Computed values

Formula & Space group & System & experiment & Functional & Remark & Result \\
\hline
LaPdGe$_2$Si & I4mm, No. 107 & biaxial ε$_∥$ = -2%, (100) plane & - & HISS & - & atomic volume 18.8 Å3/atom \\
Sc$_5$Al$_3$N$_8$ & Pmmm, No. 47 & - & - & AM05 & - & theoretical E$_g$ 0.31 eV \\
InLaAg2 & Fm-3m & - & volume 22.90 Å³/atom (diffraction) & hybrid DFT (HSE06) & - & atomic volume 23.6 Å3/atom \\
CaAgP & P6$_3$/mmc, No. 194 & - & CaAgP (P-62m): volume 19.93 Å³/atom (diffraction) & revTPSS & - & atomic volume 20.6 Å3/atom \\
Ru$_2$Ni & P$\bar{3}$m1, No. 164 & biaxial ε$_∥$ = +2.4%, (0001) plane & - & DFT (PBEsol) & - & bulk resistivity at room temperature 20.3 μΩ-cm \\
2H-SiC & P6$_3$mc, No. 186 & +1.2% [1$\bar{1}$00] uniaxial strain & - & rSCAN & - & E$_{strained}$ − E$_{unstrained}$ 2.298 meV/atom; stress along the uniaxial loading direction (positive for tension) 6.079 GPa \\
Ba$_2$SSe & R$\bar{3}$m, No. 166 & with the lattice vectors of Pb$_2$SSe & - & DFT (PBEsol) & - & theoretical E$_g$ 1.35 eV \\
PbSiO$_4$ & I$\bar{4}$, No. 82 & - & - & DFT (r2SCAN) & - & minimum optical phonon frequency ω$_{min}$ at the Γ point (imaginary modes negative) 118.1 cm⁻¹ \\
HfPt & P4/nmm, No. 129 & - & HfPt (Pm-3m): volume 16.85 Å³/atom (diffraction) & DFT (r2SCAN) & - & atomic volume 18.9 Å3/atom \\
Cs$_3$FI$_2$ & P$\bar{3}$m1, No. 164 & - & - & BLYP & - & formation energy from the elements -1.96 eV per atom \\
La$_4$S$_2$TeSeH$_4$ & C2/m, No. 12 & biaxial ε$_∥$ = +0.75%, (010) plane & - & DFT (r2SCAN) & - & unit-cell parameter a 17.74 Å; b 4.104 Å; unit-cell parameter c 7.204 Å; mass density 5.751 g/cc; average nearest-neighbor distance 2.617 Å; distance from sulfur to the closest atom in its first coordination shell 3.022 Å \\
Mg$_2$AlNbO$_6$ & Fm$\bar{3}$m, No. 225 & - & - & SOGGA & doubtful & harmonic mean of the directional hole effective masses 1.392 m₀ \\